Q: What does r²SCAN give for Ce2PON in P3m1?
A: The shear modulus μ is 64 GPa and the modulus of elasticity is 164 GPa.

Task: estimate the r²SCAN result for NdRh3B in Pm-3m.
Answer: atomic volume 15 Å³/atom
As measured, NdRh3B (Pm-3m) has a volume of 14.92 Å³/atom (diffraction).

Q: What does r2SCAN+rVV10 give for NbP (niobium phosphide) in Fm-3m?
A: The net magnetization is 0.0 Bohr magnetons per atom.

Q: What does r2SCAN solubility by mass action in a pair-diffusion simulation give for Si:P (20 nm, 4×10²⁰ cm⁻³) on Si:B (1×10¹⁸ cm⁻³) annealed for 0.0015 s at 1250 °C?
A: The active dopant concentration at the surface is 30.5 10¹⁹ cm⁻³.

Q: What does r²SCAN give for GaN: GaN with 3 N removed, in charge state +2, structure 43e512?
A: The energy change from the start is -0.25 eV.

Q: What does r2SCAN+rVV10 give for TlOCl (thallium oxychloride) in Pmmn?
A: The formation energy from the elements is -0.9 eV/atom.

Q: What does r2SCAN+rVV10 give for PbScRa in I4/mmm?
A: The net magnetization is 0.0 Bohr magnetons per atom.

Q: What does r²SCAN give for ThNF in R-3m?
A: The bulk modulus K is 147 GPa.

Task: estimate the VASP (PBEsol with hybrid band edges) result for Ge:Ga ([Ga] = 10^19.8 cm⁻³) grown at 700 °C (remark: an upper limit).
Answer: log10 of the compensating charge concentration in cm⁻³ 12

Q: What does r²SCAN give for BiCa2I in R-3m?
A: The net magnetization is 0.0 Bohr magnetons per atom.

Task: estimate the DFT code (PBEsol) result for Si: silicon with 1 N and 2 S added, and 4 Si removed, in charge state +1, structure 9a4895.
Answer: energy change from the start -1.43 eV

Task: estimate the r²SCAN result for InAuMg in P-62m.
Answer: atomic volume 20 Å³/atom

Q: What does r2SCAN+rVV10 give for PbPtK2 in P6_3/mmc?
A: The net magnetization is 0.0 Bohr magnetons per atom.

Task: estimate the RPBE result for a ZnNi4Tm(100) slab in F-43m (remark: on (100), next to Ni and Tm).
Answer: DFT-RPBE CO dissociation barrier starting from the gas-phase molecule 0.57 eV, RPBE energy barrier for CO dissociation from the molecularly adsorbed state 2.57 eV, DFT-RPBE transition state energy for dissociative chemisorption of CO 0.57 eV and RPBE dissociative adsorption energy of CO (adjacent fragments) -0.51 eV

Task: estimate the r²SCAN result for a PdPt2Si(101) slab in I4/mcm.
Answer: surface energy σ 1.5 J/m²

Q: What does r2SCAN+rVV10 give for half-Heusler IrHfSb?
A: The net magnetization is 0.0 Bohr magnetons per atom.